PBE0 predicts that KRbH₂F₄ (space group I422, #97) has a volume of 15 Å³ per atom.
hybrid DFT (HSE06) gives CuHg₂GaTe₄ (space group I-42m, #121) a volume of 31 Å³ per atom.
Stillinger-Weber (force field) predicts that ordered HgSe₀.₂₅Te₀.₇₅ (space group Pm, #6) has a volume of 32 Å³ per atom.
OFR2 gives BaZn₂Ni (space group R3m, #160) a volume of 22 Å³ per atom.
As measured, unstrained W (Pm-3n) has a volume of 16.42 Å³/atom (diffraction). hybrid DFT (HSE06) predicts that A15 W (under biaxial strain of -2.4% in the (110) plane) has a volume of 16 Å³ per atom.
hybrid DFT (HSE06) predicts that Be₂Pb₂PAs₃ (space group C2, #5) has a volume of 22 Å³ per atom.
PBEsol+D3(BJ) predicts that Zn₃AsCl₂I (space group Pm, #6) has a volume of 25 Å³ per atom.
BEEF-vdW gives Ca₂SeF₂ (space group Fmmm, #69) a volume of 19 Å³ per atom.
PET-OMAD-S (machine-learned potential) predicts that ordered In₀.₆Ga₀.₄Sb (space group I-4m2, #119) has a volume of 32 Å³ per atom.
HSE06+D3 predicts that Zr₃S₂Se₄ (space group R3, #146) (uniaxial [0001] strain of -2%) has a volume of 25 Å³ per atom.
r²SCAN+D3(BJ) predicts that YAlC (space group Cmcm) has a volume of 16 Å³ per atom.
DFT (LDA) gives Al₂NP (space group R3m, #160) (under biaxial strain of -3.6% in the (0001) plane) a volume of 14 Å³ per atom.
DFT (r2SCAN) predicts that HfZr₂N (space group C2, #5) (uniaxial [100] strain of +0.5%) has a volume of 18 Å³ per atom.
vdW-DF-C09 gives Pt2AuZn3 (space group P4/mmm) (at 3 GPa) a volume of 14 Å³ per atom.
rev-vdW-DF2 predicts that In₃AlAsP₃ (space group Pmm2, #25) has a volume of 26 Å³ per atom.
EAM (force field) gives Ta₂PtCu₃ (space group R-3m, #166) a volume of 14 Å³ per atom.